Computed values

Compound  Symmetry  Case  Theory  Remark  Result  measured
GaInSe<sub>2</sub>  -  freestanding sheet  r²SCAN+D3(BJ)  doubtful  electron affinity 4.33 eV  -
Al<sub>4</sub>As<sub>4</sub>GaInP<sub>2</sub>  Pmm2  (1,1) superlattice  PBE  -  energy of formation -0.44 eV/atom  -
S<sub>2</sub>W  -  freestanding sheet, bilayer, one layer rotated by 180°, S at the hollow site  PBE+D3(BJ)  -  calculated band gap 1.43 eV  -
CdCl<sub>6</sub>Cs<sub>2</sub>Pb  Fm-3m  -  r²SCAN+rVV10  -  calculated band gap 2.95 eV  -
2H delafossite CuGaO<sub>2</sub>  -  -  PBEsol  doubtful  hole mass (harmonic mean over directions) 3.422 m_e  -
CdF<sub>2</sub>  -  freestanding sheet, parallel-stacked bilayer with F directly above non-interfacial F  LDA  -  electron affinity 5.92 eV  -
CsCl-type CrFe  -  (1,1) superlattice  PBEsol  -  net moment 0.91 μB/atom  Fe0.5Cr0.5 (alloy, Im-3m): saturation moment per atom 0.93 μB (saturation magnetisation at 0 K)
CdI2  -  sheet, two layers, parallel, I over a deeper I  PBE+D3(BJ)  -  electron affinity 3.89 eV  -
SbAsSSeI2  Pm  1 + 1 superlattice  PBE+D3(BJ)  -  density 5.436 g/cm³; mean distance to the nearest neighbour 2.666 Å; lattice constant a 8.521 Å; lattice constant b 3.975 Å; lattice constant c 10.13 Å; β of the conventional cell 90.44 °  -
NiTa<sub>2</sub>  Fm-3m  -  SevenNet-0 (machine-learned potential)  -  energy of formation 0.20 eV/atom  -
HfFeNi  P-4m2  2 + 2 superlattice  MACE-MPA-0 (machine-learned potential)  -  volume 14.1 Å³/atom  -
BiSbSe<sub>2</sub>Te  -  freestanding sheet  LDA  doubtful: it includes the strain energy of another functional's geometry  energy of formation -0.16 eV/atom  -
PtSSe  -  freestanding sheet, bilayer, one layer rotated by 180°, Se directly above S  LDA  doubtful  electron affinity 5.62 eV  -
Fe<sub>2</sub>NiPd  P4/mmm  -  LAK  -  net moment 1.74 μB/atom  -
Se<sub>4</sub>SnTi  I-4  (1,1) superlattice  LAK  -  calculated band gap 0.96 eV  -
MnFePtNi  R3m  -  LDA  not the ground state; doubtful: it includes the strain energy of another functional's geometry  energy of formation 0.17 eV/atom  -